PET-OMAD-S (machine-learned potential) predicts that Ga2AlP2Bi [I-4m2, #119] has a G_Hill of 29.43 GPa, an isotropic Young's modulus in the Voigt–Reuss–Hill (VRH) scheme of 76.42 GPa, a single-crystal elastic constant C11 of 102.6 GPa, a single-crystal elastic constant C12 of 38.34 GPa, a single-crystal elastic constant C13 of 49.17 GPa and a single-crystal elastic constant C33 of 89.85 GPa.
rVV10 predicts that Sn2O3 [R-3] (+2.4% biaxial strain in the (0001) plane) has a minimum optical phonon frequency ω_min at the Γ point (imaginary modes negative) of 106.2 cm^-1.
r²SCAN gives MgIn2S2Te2 [C2, #5] an atomic volume of 30.9 Å3/atom.
HISS predicts that HgBeZn2S2Se2 [P2] has an electron band mass of 0.18 m₀.
r²SCAN predicts that Cd2Zn3S3Se2 [Imm2, #44] ((010)-plane biaxial strain: +2%) has an atomic volume of 23.6 Å3/atom.
PBEsol+DMFT predicts that Cr5Pb [Cmmm, #65] (in the V5Pb lattice) has a largest lasting magnetic moment of any d shell in the paramagnetic regime of 1.770 Bohr magnetons, a largest equal-time local magnetic moment of any d shell of 2.698 Bohr magnetons and an effective mass enhancement of 2.438.
HSE predicts that Y6Al2CrN3 [C2/m, #12] (remark: not the ground state) has a calculated electronic band gap of 0.00 eV.
WC predicts that Zr4CN [I-4m2, #119] (remark: doubtful: it includes the strain energy of another functional's geometry) has a heat of formation of -1.09 eV atom⁻¹.
optB86b-vdW predicts that TeSe2 [C2, #5] (uniaxially strained by +1.6% along [010], zero transverse strain) (remark: doubtful: it relaxed to a cell whose proportions differ from the given one's by over 8%) has a minimum optical phonon frequency ω_min at the Γ point (imaginary modes negative) of 99.03 cm^-1.
MN15-L gives CsAgTe [P-6m2, #187] an electron band mass of 0.10 m₀.
In the lab, SnTe (Fm-3m) shows a volume of 31.55 Å³/atom (diffraction). r²SCAN gives rocksalt SnTe [Fm-3m, #225] an atomic volume of 32.3 Å3/atom.
SevenNet-0 (machine-learned potential) predicts that MgInBr2Cl [P4/mmm, #123] has an atomic volume of 28.6 Å3/atom.
r²SCAN gives MgB2S4 [I4/m] a directionally averaged hole effective mass (harmonic mean) of 0.666 m₀.
r²SCAN gives RbBrF2 [P63/mmc, #194] an atomic volume of 27.0 Å3/atom.
BEEF-vdW gives L12 CrPt3 [Pm-3m, #221] ((001)-plane biaxial strain: +1.5%, cell clamped out of plane) (remark: without LO-TO splitting) an ω_max(Γ) of 178 cm^-1.
LAK gives In6PBi4Sb [P3m1, #156] a heat of formation of -0.18 eV atom⁻¹.
r²SCAN predicts that MoAlB4 [Immm, #71] has an atomic volume of 8.6 Å3/atom.
PET-OMat-S (machine-learned potential) predicts that MnCoTe [F-43m] (+3% uniaxial strain along [111]) has an atomic volume of 17.1 Å3/atom.
As measured, MoP2 (Cmc21) has a resistivity of 25.78 μΩ cm (orthorhombic Cmc21, single crystal, 300 K, four-probe resistivity). r²SCAN predicts that MoP2 [Cmc21, #36] (remark: doubtful) has an intrinsic resistivity at 300 K of 39.7 μΩ·cm.
HSE predicts that SrPbSn2O6 [R3, #146] (-0.8% strain applied along the [0001] axis) has a calculated minimum direct band gap of 3.861 eV.
r²SCAN gives Ta5MoN6 [P-62m, #189] a calculated electronic band gap of 0.00 eV.
r2SCAN+D3(BJ) predicts that ScAs3Se4Te2 [Cm, #8] has an atomic volume of 26.1 Å3/atom.
rVV10 gives PtPdSe4 [C2/m, #12] ((100)-plane biaxial strain: +0.75%) a minimum optical phonon frequency ω_min at the Γ point (imaginary modes negative) of 82.26 cm^-1.
optB86b-vdW gives YRhAu2 [P4/mmm, #123] a heat of formation of -0.71 eV atom⁻¹.
PET-OMat-S (machine-learned potential) gives Ac2SeSBr2 [P-4m2, #115] ((001)-plane biaxial strain: +1.5%, cell clamped out of plane) a ΔE vs. the undeformed cell of 5.032 meV atom⁻¹ and a mean biaxial stress (tension positive) of 1.549 GPa.
PET-OMat-S (machine-learned potential) gives W2Re [Cmmm] a heat of formation of 0.06 eV atom⁻¹.
Experiment gives Mg2SiO4 (forsterite, Pnma) at ambient pressure a band gap of 7.8 eV. r2SCAN+D3(BJ) gives Mg2SiO4 [Cmc21, #36] (5 GPa) a calculated minimum direct band gap of 6.146 eV.
HSE predicts that Mo4C2SiGe [P-6m2, #187] has a single-crystal elastic constant C33 of 347.1 GPa, a single-crystal elastic constant C44 of 98.02 GPa, a ν (Hill average) of 0.347, a polycrystalline longitudinal sound velocity of 6.580 km/s, a transverse wave speed c_T in a polycrystalline solid of 3.188 km/s and a θ_D from elastic constants of 455.5 K.
WC gives Nb4B2SnSb [P-6m2, #187] a heat of formation of -0.50 eV atom⁻¹.
r²SCAN predicts that Ga2AlBSb4 [P-42m] has an atomic volume of 26.1 Å3/atom.
r²SCAN gives BaGa2Po4 [I422, #97] a crystal density of 6.889 g/cm3, a ⟨d_NN⟩ of 2.882 Å, a cell parameter a of 8.797 Å, a c lattice constant of 6.932 Å and an average distance from Ga to its 4 nearest neighbors of 2.747 Å.
Experimentally, SrZnO2 (Pnma) has a volume of 13.90 Å³/atom (diffraction). rigid-ion Morse (force field) predicts that SrZnO2 [R-3m, #166] (remark: doubtful: it relaxed to a cell whose proportions differ from the given one's by over 8%) has an atomic volume of 19.7 Å3/atom.